triclinic K$_2$GeSi$_6$O$_{15}$ in P$\bar{1}$
functional: DFT (r2SCAN)
formation energy: -2.79 eV per atom

(010)-oriented monoclinic Cs$_4$P$_2$Se$_9$ surface in C2/c
functional: r2SCAN+rVV10
surface energy: 0.22 J/m²

B20 RhSi
functional: DFT (PBEsol)
bulk modulus: 248 GPa

(20$\bar{2}$1)-oriented hexagonal Hf$_2$ZnN surface in P6$_3$/mmc
functional: DFT (r2SCAN)
surface energy: 1.84 J/m²

(03$\bar{2}$)-oriented triclinic ordered Cd$_{0.5}$Zn$_{1.5}$AuGaS$_4$ surface in P1
functional: DFT (r2SCAN)
surface energy: 0.30 J/m²

orthorhombic ErMn$_2$B$_6$ in Immm
functional: DFT (r2SCAN)
density: 7.01 g/cm³
energy above competing phases: -1 meV/atom
states at Fermi level: 0.19 per eV per atom

rhombohedral InHf$_4$N$_3$ in R3m
functional: DFT (r2SCAN)
shear modulus: 130 GPa
Young's modulus: 320 GPa

CaAuGa in Pnma
functional: r2SCAN+rVV10
formation energy: -0.76 eV per atom

Ag2SiS3 in P21/c
functional: DFT (r2SCAN)
volume: 21.5 Å³ per atom

(112)-oriented tetragonal Mn$_5$Ga$_2$Si surface in I4/mmm
functional: DFT (r2SCAN)
work function: 4.23 eV

orthorhombic Y$_3$MgIn$_2$ in Cmmm
functional: DFT (r2SCAN)
bulk modulus: 57 GPa

chalcopyrite ZnSnP$_2$ in I$\bar{4}$2d
functional: DFT (r2SCAN)
lattice thermal conductivity along a at 300 K by the Boltzmann equation in r2SCAN: 38.09 W/(m K)
lattice thermal conductivity along b at 300 K by the Boltzmann equation in r2SCAN: 38.09 W/(m K)
lattice thermal conductivity along c at 300 K by the Boltzmann equation in r2SCAN: 39.14 W/(m K)
free path beyond which half of the heat is carried at 300 K by the Boltzmann equation in r2SCAN: 412.4 nm
mean lattice thermal conductivity with one isotope of each element at 300 K by the Boltzmann equation in r2SCAN: 43.96 W/(m K)
share of the heat-carrying phonons' scattering that is by four-phonon collisions at 300 K by the Boltzmann equation in r2SCAN: 14.2 %
experiment: thermal conductivity = 4.2 W/(m K) (polycrystal, 300 K, flash thermal diffusivity)